First-principles data

Formula, Space group, Case, observed, Method, Result
Cu4In3Si4BS16, P-4, -, -, DFT-HSE06, calculated electronic band gap Eg with SOC included 3.03 eV
Ba6Ag5 (121) surface, Immm, -, -, DFT-r2SCAN, work function 2.32 eV
CsNaGeSi5As6, P21/m, -, -, DFT-r2SCAN, E_f -0.30 eV/atom
BiAsO3, P2_1/c, -, -, DFT-HSE06, calculated electronic band gap 3.59 eV
Hg10Zn6MoO15(BO3), P1, -, -, DFT-HSE06, calculated minimum direct energy gap 1.56 eV
Sc3WRe5 (01-12) surface, R-3m, -, -, DFT-PBEsol, surface energy σ 2.91 J m-2
Co2AlB2 (041) surface, Cmmm, -, -, DFT-r2SCAN, surface energy σ 1.63 J m-2
YbNb8C6As4, P2/m, -, -, DFT-r2SCAN, density ρ 7.57 g cm⁻³; energy above the lowest-energy combination of other phases 128 meV atom⁻¹; E_coh 6.45 eV/atom; density of states at the Fermi energy 0.44 per eV per atom
KBa2Y(CN2)4, P422, -, -, "an estimate of Ce³⁺'s light (PBEsol ΔSCF and a learned potential's force constants, scaled to measurement)", est. Ce(III) 5d-to-4f transition energy in emission 2.15 eV
KCa2Ta3O10, P2_1/c, -, -, DFT-HSE06, calculated minimum direct energy gap 4.26 eV
TiTa2Ru8Al7, Cmmm, -, -, DFT-r2SCAN, density ρ 9.18 g cm⁻³; energy above the lowest-energy combination of other phases -8 meV atom⁻¹; density of states at the Fermi energy 0.23 per eV per atom
ZnThN2, R-3m, -, -, r²SCAN+rVV10, E_f -1.08 eV/atom
Cs2PbW3O12, P4_332, -, -, DFT-r2SCAN, calculated electronic band gap 2.90 eV
Y2Bi12PtRuO24, R-3, -, -, DFT-r2SCAN, density ρ 8.42 g cm⁻³; energy above the lowest-energy combination of other phases 84 meV atom⁻¹; E_coh 4.39 eV/atom
TaCu3Po3Se, Pma2, -, -, DFT-HSE06, calculated electronic band gap 1.46 eV
monoclinic V2O3, -, -, "V2O3 (α-Al2O3 type (trigonal), R-3c): shear modulus 81.2 GPa (single crystal, 298 K, Hill average, ultrasonic pulse)", r²SCAN+U, G 98 GPa; Young's modulus E 255 GPa
Fe6NiGaN, F-43m, -, -, DFT-r2SCAN, E_f -0.01 eV/atom
CsY2CuTe2Se2, P3m1, "neutral Te vacancy, Te-rich", -, r²SCAN+rVV10, E_f 3.68 eV
BaGeC, R-3m, -, -, DFT-r2SCAN, V/N 25.8 Å^3/atom
PbCd4Al12S21, Fmm2, -, -, DFT-r2SCAN, density ρ 3.14 g cm⁻³; energy above the lowest-energy combination of other phases 24 meV atom⁻¹; E_coh 4.06 eV/atom
Al4CO4, Cmc2_1, -, -, DFT-HSE06, calculated electronic band gap 4.73 eV
KBa7Hf4Ta4O24, P-43m, -, -, DFT-r2SCAN, V/N 14.0 Å^3/atom
La2Ir5Ga2, R-3m, (01-12) surface, -, DFT-r2SCAN, surface energy σ 1.73 J m-2
Ag11Cr6O24, C2/m, -, -, r²SCAN+U, density ρ 5.82 g cm⁻³; energy above the lowest-energy combination of other phases 7 meV atom⁻¹; density of states at the Fermi energy 0.23 per eV per atom
LuPuO4, I4_1/amd, -, -, DFT-HSE06, calculated electronic band gap 1.66 eV
Pa2ZrN3, P-3m1, -, -, DFT-r2SCAN, bulk modulus 237 GPa
Zn3Sb2As2O6F6, Fmm2, -, -, DFT-HSE06, calculated electronic band gap 4.85 eV
La3YIr2, R-3m, -, -, DFT-r2SCAN, E_f -0.67 eV/atom
Ba12SrO6(O2)7, I4mm, -, -, DFT-r2SCAN, total magnetic moment per atom 0.00 μ_B/atom
Sn3SiS8, C2/m, -, -, r²SCAN+rVV10, V/N 22.9 Å^3/atom
Ti3SnC2 MAX phase, P63/mmc, (0001) surface, -, DFT-r2SCAN, work function 4.86 eV
Ca2HfO4, Pbam, -, -, DFT-r2SCAN, density ρ 5.84 g cm⁻³; energy above the lowest-energy combination of other phases 3 meV atom⁻¹; E_coh 6.65 eV/atom